Calculated properties

HfSnVS6 (space group P312) by sX-LDA => largest atomic spin magnetic moment 1.995 μ_B
Mo2FeGaN (space group P4/mmm) by HSE06 hybrid DFT (remark: doubtful) => net magnetization 0.28 μB/atom
MoNb5 (space group P-3m1) by HSE06 hybrid DFT => atomic volume 17.3 Å³ per atom
MoKBr6 (space group R-3m), with the lattice vectors of RbMoBr6 by AM05 => net magnetization 0.12 μB/atom
GeTeF6 (space group R-3) by HSE06 hybrid DFT => theoretical smallest valence-to-conduction band gap at the same k-point 2.264 eV, hole conductivity effective mass (directional harmonic mean) 0.183 m₀
Ba3GeAlSn2 (space group Imm2) by r2SCAN meta-GGA => theoretical E_gap 0.00 eV
manganese aluminium boride MAB phase, all spins aligned parallel by DFT (PBEsol) => atomic volume 8.8 Å³ per atom; vs measured: Mn2AlB2 (Cmmm): volume 9.35 Å³/atom (diffraction)
C2H12Ga2N2 (space group P21/c) by r2SCAN+D3(BJ) => D_calc 2.001 g/cm³, average nearest-neighbor distance ⟨dNN⟩ 1.227 Å, cell parameter a 4.929 Å, b-axis lattice constant 7.084 Å, mean distance between the gallium site and the 2 closest atoms 1.571 Å
C3H3N7O3 (space group P-1), -1.6% isotropic strain within the (100) plane by HSE06+D3 => theoretical E_gap 4.39 eV
CoCuBr2I2 (space group P1) by r2SCAN+rVV10 (remark: doubtful: it includes the strain energy of another functional's geometry) => E_f -0.56 eV per atom
gallium antimonate (space group C2/m) by optB88-vdW => theoretical E_gap 1.20 eV
Ti3SrO7 (space group P21/m), uniaxial strain ε = -2% along [100] by MACE-MPA-0 (machine-learned potential) => elastic strain energy 1.754 meV atom⁻¹, σ_uniaxial (tensile > 0) -2.304 GPa